DFT results

At the rev-vdW-DF2 level, monoclinic LiSnOBr (space group P2₁/m, monoclinic) shows a V/N of 21 Å³/atom.

At the r2SCAN meta-GGA level, rhombohedral Cu₇Zn₄S₈ (space group R3m, rhombohedral) shows a V/N of 17 Å³/atom.

According to r²SCAN+rVV10, monoclinic TlAg₂AuTe₂ (space group C2/m, monoclinic) has a V/N of 26 Å³/atom.

At the vdW-DF3-opt2 level, TiP2S6 (space group Fdd2) shows a V/N of 24 Å³/atom. Experimentally, it has a volume of 24.13 Å³/atom (diffraction).

According to r²SCAN+rVV10, tetragonal MgMo₄B₄ (space group P4̄m2, tetragonal) has a V/N of 11 Å³/atom.

At the r2SCAN meta-GGA level, orthorhombic CaMgPd (space group Pnma, orthorhombic) shows a V/N of 22 Å³/atom.

According to r²SCAN+rVV10, cubic Tl₃PaSe₄ (space group I4̄3m, cubic) has a V/N of 31 Å³/atom.

According to r²SCAN+rVV10, NaCl-type ScSb has a V/N of 25 Å³/atom. As measured, it has a volume of 25.14 Å³/atom (diffraction).

According to DFT (PBE), PtAu (space group Pm) has a V/N of 17 Å³/atom.

According to r2SCAN meta-GGA, hexagonal LaSmThAl₆ (space group P6mm, hexagonal) has a V/N of 24 Å³/atom.

According to r2SCAN meta-GGA, 4H-Ag has a V/N of 17 Å³/atom. When Ag (P63/mmc) is measured, the volume is 18.04 Å³/atom (diffraction).

At the r2SCAN meta-GGA level, cubic TbIrSb (space group F4̄3m, cubic) shows a V/N of 23 Å³/atom.

According to HSE06+D3, tetragonal Be₂SiAs₂I₂ (space group P4̄m2, tetragonal) has a V/N of 23 Å³/atom.

According to r2SCAN meta-GGA, Na3BaLaO4 (space group Pm) has a V/N of 17 Å³/atom.

At the r2SCAN meta-GGA level, trigonal YCu₂PbP₂ (space group P3̄m1, trigonal) shows a V/N of 19 Å³/atom.

According to r²SCAN+rVV10, trigonal KTh₂N₃ (space group P3̄m1, trigonal) has a V/N of 19 Å³/atom.

According to r2SCAN meta-GGA, tetragonal CaLa₄H₁₄ (space group I4/m, tetragonal) has a V/N of 11 Å³/atom.

According to r2SCAN meta-GGA, tetragonal K₃CaH₅ (space group P4/mbm, tetragonal) has a V/N of 21 Å³/atom.

At the r2SCAN meta-GGA level, CsWO3(OH) (space group P21) shows a V/N of 18 Å³/atom.

At the r²SCAN+rVV10 level, tetragonal SrThSb (space group I4/mmm, tetragonal) shows a V/N of 33 Å³/atom.

According to r²SCAN+rVV10, orthorhombic Li₂GeS₃ (space group Cmc2₁, orthorhombic) has a V/N of 20 Å³/atom.

At the r2SCAN meta-GGA level, tetragonal Nd₃Tm₄Mg₁₃ (space group P4mm, tetragonal) shows a V/N of 26 Å³/atom.

At the DFT (PBE) level, Heusler Ni2MnGe (space group Fm-3m) shows a V/N of 12 Å³/atom.

According to r²SCAN+rVV10, HgInGaS4 (space group I-4) has a V/N of 24 Å³/atom.

According to r2SCAN meta-GGA, monoclinic K₂Te₂S (space group Cc, monoclinic) has a V/N of 34 Å³/atom.

At the r2SCAN meta-GGA level, NiAsP (space group P21/c) shows a V/N of 15 Å³/atom.

According to r2SCAN meta-GGA, SnNbS2 (space group P3m1) has a V/N of 21 Å³/atom. In experiments on SnNbS2 (P63/mmc), the volume is 20.78 Å³/atom (diffraction).

According to r2SCAN meta-GGA, tetragonal Tb₂Cu₂In (space group P4/mbm, tetragonal) has a V/N of 21 Å³/atom.

According to r²SCANh, cubic K₂NiF₆ (space group Fm3̄m, cubic) has a V/N of 14 Å³/atom.

At the r2SCAN meta-GGA level, cubic ZnInF₃ (space group Pm3̄m, cubic) shows a V/N of 14 Å³/atom.

According to r2SCAN meta-GGA, KLiY2O4 (space group R3m) has a V/N of 15 Å³/atom.

At the r2SCAN meta-GGA level, ZrRe47 (space group P-62m) shows a V/N of 15 Å³/atom.